DFT results

tetragonal TaK3O8 (I-42m) by SevenNet-l3i5+D3(BJ) (machine-learned potential) => volume per atom 15.3 Å³/atom
orthorhombic Ni3Ta (Pmmn) by PET-OMat-S (machine-learned potential) => volume per atom 12.3 Å³/atom [experiment: volume 12.34 Å³/atom (diffraction)]
tetragonal ordered Sn0.5Ge0.25Si0.25 (P-4m2), (001)-plane biaxial strain: -1% by PET-OMat-S (machine-learned potential) => volume per atom 28.7 Å³/atom
monoclinic HgAg2SiO4 (Pc) by SevenNet-l3i5 (machine-learned potential) => volume per atom 15.1 Å³/atom
Ta (Im-3m), at 5 GPa by GGA-PBE => volume per atom 17.8 Å³/atom [experiment: Ta (Im-3m) at ambient pressure: volume 18.06 Å³/atom (diffraction)]
Li2PtGa (F-43m) by GGA-PBEsol => volume per atom 13.6 Å³/atom [experiment: volume 13.97 Å³/atom (diffraction)]
cubic niobium(III) nitride by GGA-PBE => volume per atom 11.0 Å³/atom [experiment: volume 10.47 Å³/atom (diffraction)]
rhombohedral ordered GaP0.5Sb0.5 (R3m), (0001)-plane biaxial strain: +1% by SevenNet-0 (machine-learned potential) => volume per atom 25.2 Å³/atom
hexagonal Ba3SSe2 (P-6m2) by GGA-PBE => volume per atom 36.1 Å³/atom
ilmenite-type manganese metagermanate (R-3), (0001)-plane biaxial strain: +2.4% by GGA-PBEsol => volume per atom 10.6 Å³/atom [experiment: unstrained MnGeO3 (Pbca): volume 12.07 Å³/atom (diffraction)]
tetragonal strontium titanium trioxide (P4mm) by GGA-PBE => volume per atom 12.3 Å³/atom [experiment: SrTiO3 (Pm-3m): volume 11.85 Å³/atom (diffraction)]
6R-plumbous iodide by r2SCAN+rVV10 => volume per atom 42.6 Å³/atom [experiment: volume 41.84 Å³/atom (diffraction)]
rhombohedral Ge2Sb2STe4 (R3m) by vdW-DF-C09 => volume per atom 29.0 Å³/atom
monoclinic GaCuSSe (Cc), external pressure of 8 GPa by PET-OMat-S+D3(BJ) (machine-learned potential) => volume per atom 18.3 Å³/atom
rhombohedral ordered Nb0.5Ta0.5C (R-3m) by r²SCAN => volume per atom 11.2 Å³/atom
orthorhombic Cu2TiHfGe2 (Cmmm) by GGA-PBEsol => volume per atom 14.9 Å³/atom